crystal & symmetry & theory & theoretical band gap E$_g$ [eV] & measured \\
\hline
cubic HfO2 & Fm-3m & LDA & 3.70 & HfO2 (phase not stated): band gap 5.93 eV \\
witherite (BaCO$_3$) & - & HSE06@PBE & 6.42 & - \\
CuAu-ordered Al$_{0.5}$Ga$_{0.5}$N & - & HSE06@PBE & 4.18 & - \\
wurtzite InP & - & PBE+D3 & 0.65 & InP (P63mc): band gap 1.42 eV (nanostructure, 300 K, photoluminescence) \\